Cd3ZnTe4 (space group I-42m) was studied in DD-RSH-CAM with spin-orbit coupling, where its theoretical band gap equals 1.94 eV.

BeCdGe₂N₄ (space group I4̄) was studied in r2SCAN, where its density equals 6.03 g/cm³, its energy above competing phases equals 133 meV/atom and its cohesive energy equals 4.27 eV/atom.

Tl₄Ni₇P₆O₂₄ (space group Cm) was studied in r2SCAN+U (remark: not an altermagnet), where its spin polarisation of a current along its best direction equals 0.00 %, its largest altermagnetic splitting equals 0.00 eV and its mean altermagnetic splitting equals 0.000 eV.

monoclinic Cr3Se4 (space group C2/m) was studied in r2SCAN+rVV10, where its volume equals 19.7 Å³ per atom.

Within r2SCAN, a (100) slab of rock-salt CdSe is found to have a work function of 5.15 eV.

Within r2SCAN+rVV10, a (211) slab of SnCu₂Th₂ (space group P4/mbm) is found to have a surface energy of 1.45 J/m².

A (11̄0) slab of Ni₇Hf₃ (space group P1̄) (NSP calculation) was studied in r2SCAN, where its work function equals 4.29 eV.

CoNb2(P2O7)3 (space group P21/c) was studied in r2SCAN+U, where its volume equals 13.3 Å³ per atom. In experiments on it, the volume is 13.07 Å³/atom (diffraction).

Al₂BaTe₂Se₂ (space group Cccm) was studied in the RPA on formation and cohesion (on r2SCAN's orbitals), where its cohesive energy by the RPA equals 3.81 eV per atom and its formation energy by the RPA equals -1.32 eV per atom.

MnZrB₄ (space group Pbam) was studied in r2SCAN, where its largest atomic moment equals 1.83 μB, its magnetisation equals 0.00 T, its size of the spin polarisation at Fermi level equals 0.00 % and its lead of parallel spins over the best other order equals -8 meV per magnetic atom.

Within r2SCAN+U, SrV3O8 (space group C2/m) is found to have a volume of 14.1 Å³ per atom.

Lu3Os3Ga8Sb (space group Pm-3m) was studied in r2SCAN0, where its theoretical band gap equals 0.00 eV.

Within r2SCAN, La3Ga5ZrO14 (space group P321) is found to have an energy of formation of -2.88 eV per atom.

Within r2SCAN, CoMn₃Pr₂Si₄ (space group P4̄m2) is found to have a density of 5.89 g/cm³, an energy above competing phases of 8 meV/atom and a states at Fermi level of 0.33 per eV per atom.

HfMgLi₂O₄ (space group I4̄m2) was studied in HSE06, where its theoretical band gap equals 5.25 eV.

BaPtI6 (space group R-3) was studied in r2SCAN, where its bulk modulus equals 18 GPa.